Simulation summary

At the PBE level, rhombohedral AlGa2InO6 (No. 146) shows a conduction-band effective mass of 0.24 m_e.
According to optB88-vdW, monoclinic CGeSn2 (No. 6) (at 3 GPa) (remark: doubtful) has a near-Fermi-level density of states (DOS, window half-width ≈ 0.2 eV) of 0.365 states/eV per atom.
According to BLYP, orthorhombic Hf7Sr (No. 25) has a volume of 24.9 Å3/atom.
At the vdW-DF-cx level, cubic perovskite barium lithium hydride shows a heat of formation of -0.69 eV/atom.
According to CHGNet 0.3.0 (machine-learned potential), hexagonal aluminum monophosphide (No. 186) (on the lattice of AlAs) has an elastic constant C44 of 15.45 GPa, a polycrystalline Poisson's ratio ν (Hill average) of 0.177, a polycrystalline longitudinal elastic wave velocity v_l of 4.448 km/s, a transverse elastic wave velocity in the polycrystal of 2.787 km/s and a Debye temperature from elastic wave velocities of 318.8 K. When unstrained AlP (F-43m) is measured, the Debye temperature is 687 K (300 K).
According to PBEsol, tetragonal Ag2K2SeTe (No. 99) has a lowest zone-centre optic mode frequency (negative when imaginary) of 17.81 cm^-1.
According to PBE, B1 lead sulphide (remark: without LO-TO splitting) has a highest optical phonon frequency at Γ of 49 cm^-1. In experiments on it, the highest zone-centre phonon is 65 cm⁻¹ (at 300 K).
According to PBEsol, a 2D form of Ga4SSe3 (remark: doubtful) has an ionization energy of 5.98 eV.
At the PBEsol level, orthorhombic GaO6Y3 (No. 36) (+1% uniaxial strain along [001]) shows a volume of 13.1 Å3/atom.
At the PBEsol level, cubic CdCo3N (No. 221) shows a heat of formation of -0.07 eV/atom.
At the PBEsol level, trigonal Al2O6ScTi (No. 164) shows a heat of formation of -3.17 eV/atom.
At the PBEsol level, rhombohedral Cr3O6Ti (No. 146) (+2% uniaxial strain along [1-100], other dimensions held) shows a spin polarization around the Fermi energy of -99.48 %, a maximum site-projected spin moment of 2.221 μ_B, a total energy per atom referenced to zero strain of 3.521 meV atom⁻¹ and a longitudinal stress in uniaxial tension (+) or compression (−) of 5.907 GPa.
At the GFN1-xTB (tight binding) level, tetragonal Al4As2NP (No. 111) (at 2 GPa) shows a volume of 18.4 Å3/atom.
According to PET-OMat-S (machine-learned potential), monoclinic Si7Sn (No. 6) has an incompressibility of 77 GPa.
According to SevenNet-0 (machine-learned potential), cubic BiI6Li2Rb (No. 225) has a volume of 53.2 Å3/atom.
At the PBEsol level, 27R-carborundum (-1% uniaxial strain along [1-100]) shows a volume of 10.3 Å3/atom. Experiment gives unstrained SiC (27-layer polytype, R3m) a volume of 10.34 Å³/atom (diffraction).
According to AM05, InHgO (P4/mmm) has a heat of formation of -0.08 eV/atom.
At the MACE-MPA-0 (machine-learned potential) level, ilmenite-type CoMnO3 (+0.8% biaxial strain in the (0001) plane) (remark: not the ground state) shows a total energy per atom referenced to zero strain of 1.234 meV atom⁻¹ and an avg. in-plane stress (+ = tension) of 2.356 GPa.
At the PBE level, HfTaSi2 (Pmmm) shows a volume of 16.7 Å3/atom.
At the PBEsol level, tetragonal As2Co2TiZr (No. 115) shows a theoretical lowest direct band-gap energy E_dir of 1.367 eV.
According to rev-vdW-DF2, hexagonal Se4SnW (No. 187) has a lowest zone-centre optic mode frequency (negative when imaginary) of 20.62 cm^-1.
According to HSE06@PBE, InF3 (Pm-3m) (-3.6% biaxial strain in the (001) plane) has a theoretical lowest direct band-gap energy E_dir of 7.132 eV. When unstrained InF3 (R-3c) is measured, the band gap is 8.2 eV.
At the WC+SOC level, MoReS2Se2 (Pm) (+2.4% biaxial strain in the (001) plane) shows a near-Fermi-level density of states (DOS, window half-width ≈ 0.4 eV) of 0.224 states/eV per atom.
According to LDA, a sheet of TiSnS2Se2 (+1% biaxial strain in its plane) has a theoretical band gap E_g of 0.00 eV.
At the MACE-MPA-0 (machine-learned potential) level, tetragonal AlAs3In2 (No. 119) (remark: without LO-TO splitting) shows a highest optical phonon frequency at Γ of 319 cm^-1.
At the MACE-MPA-0 (machine-learned potential) level, orthorhombic B2CoFe (No. 31) (-0.75% biaxial strain in the (010) plane) shows a volume of 7.7 Å3/atom.
At the B3LYP level, orthorhombic BiLi2NbO6 (No. 38) (-3% uniaxial strain along [010]) shows a theoretical lowest direct band-gap energy E_dir of 2.107 eV.
At the PBE level, CaPd5 (P6/mmm) shows an elastic constant C33 of 222.5 GPa, an elastic constant C44 of 49.57 GPa, a polycrystalline Poisson's ratio ν (Hill average) of 0.309, a polycrystalline longitudinal elastic wave velocity v_l of 4.621 km/s, a transverse elastic wave velocity in the polycrystal of 2.429 km/s and a Debye temperature from elastic wave velocities of 306.3 K.
According to PBE+D3(BJ), Ga2AlBAs4 (Pm) has a volume of 20.3 Å3/atom.
According to r2SCAN, α-lead difluoride has a conduction-band effective mass of 0.85 m_e.
At the revTPSS level, rhombohedral GeNi4Si3 (No. 146) shows a theoretical band gap E_g of 0.00 eV.
At the HSE06@PBE level, B2NP (Cm) (-1.5% biaxial strain in the (001) plane) shows a theoretical lowest direct band-gap energy E_dir of 2.001 eV.